According to PBE+D3, Na₂MnGe₂Se₆ (I4/mcm) (remark: D3 may have made this false) has a length of lattice vector a of 7.639 Å and a c of 18.755 Å. As measured, it has a = 7.772, c = 19.077 Å (153 K, diffraction).
At the B3LYP level, ZnSeO₃ (zinc selenite) (Pbca) shows a length of lattice vector a of 6.562 Å, a b lattice parameter of 11.866 Å and a c of 7.604 Å. Measurements on it find a = 6.225, b = 11.976, c = 7.188 Å (diffraction, on the paper's own axes).